Task: estimate the DFT (r2SCAN) result for monoclinic Y6CoPd2 in P21/c, no. 14.
Answer: calculated band gap 0.00 eV

Q: What does DFT (r2SCAN) give for trigonal KSc(SO4)2 in P-3m1, no. 164?
A: The number of electrons in occupied 2p states per O atom is 4.9 and the occupied O 2p band centre relative to the VBM is -2.77 eV.

Task: estimate the hybrid DFT (HSE06) result for rhombohedral CaMgP2Se6 in R3, no. 146.
Answer: calculated band gap 3.08 eV

Task: estimate the DFT (r2SCAN) result for orthorhombic YSc5Ir6 in Cmmm, no. 65.
Answer: shortest Sc–Ir bond length 2.76 Å and shortest Y–Ir bond length 2.86 Å

Q: What does DFT (r2SCAN) give for MoMn2GaN in P4/mmm?
A: The calculated band gap is 0.00 eV.

Q: What does r2SCAN+rVV10 give for rhombohedral La2Ge2Se in R-3m, no. 166?
A: The unscreened plasma energy of the conduction electrons is 3.75 eV, the lowest unscreened intraband plasma energy over electric-field directions is 1.88 eV, the energy of the lowest plasmon mode is 13.28 eV, the plasmonic quality factor −ε_1/ε_2 at 633 nm is 0.54, the total solar absorptance of an opaque surface is 45 % and the visible transmittance T_vis at a film thickness of 10 nm is 41 %.

When Cd(OH)2 (P-3m1) is measured, the bulk modulus is 37.6 GPa (powder, 300 K, X-ray diffraction in a diamond anvil cell).
Q: What does r2SCAN+rVV10 give for Cd(OH)2 in P-3m1?
A: The bulk modulus is 56 GPa.

Task: estimate the r2SCAN shifted to the HSE06 gap result for monoclinic CsTi2(PO3F)2(PO4)F2 in P2/c, no. 13.
Answer: refractive index at 589 nm nearly parallel to a* 1.63, index of refraction along b at a wavelength of 589 nm 1.68 and n(589 nm) at 10° from c 1.69